Computed values

cubic GaOsNbSr (F$\bar{4}$3m, cubic) was studied in GGA-PBEsol, where its lowest optical phonon at the zone centre (negative if imaginary) equals 121.6 cm⁻¹.
Within HSE06+D3, TeP2O6F2 (P-3) (-1% biaxial strain in the (0001) plane) (remark: without LO-TO splitting) is found to have a top optical phonon of 1090 cm⁻¹.
tetragonal ordered AlAs$_{0.5}$Sb$_{0.5}$ (P$\bar{4}$m2, tetragonal) (-1% uniaxial strain parallel to [110]) was studied in GAM, where its volume equals 27 Å³ per atom.
Within r²SCAN, monoclinic GaAl$_2$Zn$_6$V$_3$ (C2/m, monoclinic) (-1.5% (001) biaxial strain) is found to have a lattice constant a of 9.251 Å, a lattice constant b of 5.245 Å, a lattice constant c of 6.638 Å, a density of 6.899 g/cm³, a mean distance to the nearest neighbour of 2.619 Å and a shortest distance from Al to its first shell of neighbours of 2.622 Å.
monoclinic HfBaAs$_2$O$_8$ (C2/m, monoclinic) was studied in GGA-PBEsol (remark: without LO-TO splitting), where its top optical phonon equals 939 cm⁻¹.
GaAsSSe3 (P1) was studied in r²SCAN (remark: without LO-TO splitting), where its top optical phonon equals 383 cm⁻¹.
Within GGA-PBEsol, MgZn5S5Se (P3m1) is found to have a hole mass (harmonic mean over directions) of 0.419 m_e, a shear modulus (Hill average) of 29.21 GPa, a Young's modulus (Hill average) of 77.17 GPa, an elastic constant C11 of 114.8 GPa and an elastic constant C12 of 55.62 GPa.
Within PET-OMat-S (machine-learned potential), cubic RhLa$_2$ (Fm$\bar{3}$m, cubic) is found to have an energy of formation of -0.5 eV per atom.
Within MACE-MPA-0 (machine-learned potential), tetragonal yttrium orthoniobate (I4$_1$/a, tetragonal) (-0.75% uniaxial strain parallel to [001]) is found to have an energy relative to the unstrained cell of 0.370 meV/atom and a uniaxial stress, positive in tension of -1.220 GPa.
cubic CdNi$_4$Sc (F$\bar{4}$3m, cubic) was studied in N12, where its volume equals 13 Å³ per atom.
Within PET-OMAD-S (machine-learned potential), triclinic Al$_2$Zn$_2$CaSe$_6$ (P1, triclinic) is found to have a bulk modulus of 34 GPa.
monoclinic ordered K$_{1.5}$Rb$_{0.5}$SnAs$_2$ (Cm, monoclinic) was studied in HSE, where its highest zone-centre vibration of the computed cell equals 236.6 cm⁻¹.
Within rVV10, monoclinic Nb$_3$SeS$_8$ (C2/m, monoclinic) is found to have a volume of 21 Å³ per atom.
MgGa5O8 (F-43m) was studied in MACE-MPA-0 (machine-learned potential), where its shear modulus (Hill average) equals 66.52 GPa, its Young's modulus (Hill average) equals 172.5 GPa, its elastic constant C11 equals 196.1 GPa, its elastic constant C12 equals 113.6 GPa, its elastic constant C44 equals 91.64 GPa and its Poisson's ratio (Hill average) equals 0.296.
Within PET-OMat-S+D3(BJ) (machine-learned potential), rhombohedral ordered Sc$_{0.5}$In$_{0.25}$Ga$_{0.25}$N (R$\bar{3}$m, rhombohedral) is found to have an energy of formation of -1.0 eV per atom.
Within MACE-MPA-0 (machine-learned potential), tetragonal ordered PbS$_{0.2}$Se$_{0.4}$Te$_{0.4}$ (I4mm, tetragonal) (remark: without LO-TO splitting) is found to have a top optical phonon of 219 cm⁻¹.
Within PET-OMat-S (machine-learned potential), monoclinic ordered MoS$_{0.5}$Se$_{1.5}$ (C2/m, monoclinic) (remark: doubtful: it includes the strain energy of another functional's geometry) is found to have an energy of formation of -0.5 eV per atom.
Within PET-OMat-S (machine-learned potential), hexagonal Ga$_2$Rh$_3$Sr (P6/mmm, hexagonal) is found to have a bulk modulus of 117 GPa.
RbNaZnO2 (I4mm) was studied in N12, where its lowest optical phonon at the zone centre (negative if imaginary) equals -114.1 cm⁻¹.
cubic ZnGaYLa (F$\bar{4}$3m, cubic) (at the lattice parameters of LaYGaAl) was studied in GGA-PBEsol, where its density of states within about 0.2 eV of the Fermi level equals 0.897 states/eV per atom, its mean Fermi velocity equals 2.651 10⁵ m/s, its Drude plasma energy (mean over directions) equals 3.161 eV and its resistivity times mean free path, ρλ (mean over directions) equals 19.27 10⁻¹⁶ Ω m².
tetragonal NbYGe (P4/nmm, tetragonal) was studied in GGA-PBEsol, where its resistivity times mean free path, ρλ (along c) equals 10.77 10⁻¹⁶ Ω m².
Within TASK, RbYTe2 (R3m) (on the lattice of CsYTe2) is found to have a calculated smallest direct gap of 3.317 eV.
Within r²SCAN, monoclinic AuLiP$_2$ (C2/m, monoclinic) is found to have a hole mass (harmonic mean over directions) of 0.291 m_e.
Within GGA-PBEsol, spinel magnesium orthogermanate (+3% uniaxial strain parallel to [001]) (remark: without LO-TO splitting) is found to have a top optical phonon of 732 cm⁻¹. In the lab, unstrained Mg2GeO4 (Fd-3m) shows a highest zone-centre phonon of 777 cm⁻¹ (powder, Raman).
Within PBEsol+DMFT, Cu2Sb-type manganese aluminum germanide is found to have a largest lasting moment of a d shell in the paramagnet of 2.123 μB and a largest instantaneous moment of a d shell of 2.692 μB.
Within HSE03, hexagonal magnesium monoxide (P6$_3$mc, hexagonal) (at the lattice parameters of ZnO) is found to have a calculated band gap of 5.0 eV. When unstrained MgO (magnesia, Fm-3m) is measured, the band gap is 7.8 eV.
Within HSE, cubic NaKRbP (F$\bar{4}$3m, cubic) is found to have a calculated smallest direct gap of 1.543 eV and a hole mass (harmonic mean over directions) of 0.470 m_e.
Within AK13, tetragonal Zn$_2$HgBeS$_4$ (I$\bar{4}$2m, tetragonal) is found to have a calculated smallest direct gap of 2.774 eV.
Within HSEsol+SOC, Hf2Mo3Cr (R-3m) is found to have a density of states within about 0.4 eV of the Fermi level of 0.432 states/eV per atom.
Within HSE, orthorhombic diphosphorus pentaselenide (Fdd2, orthorhombic) (at the lattice parameters of As$_2$Se$_5$) is found to have a calculated band gap of 2.9 eV.
Within WC, cubic ScMg$_4$Sr (F$\bar{4}$3m, cubic) (+2.4% uniaxial strain parallel to [110]) is found to have a density of states within about 0.2 eV of the Fermi level of 0.872 states/eV per atom, an energy relative to the unstrained cell of 2.782 meV/atom and a uniaxial stress, positive in tension of 1.290 GPa.
hexagonal Cu$_2$Rh (P$\bar{6}$2m, hexagonal) was studied in r²SCAN, where its net moment equals 0.2 μB per atom.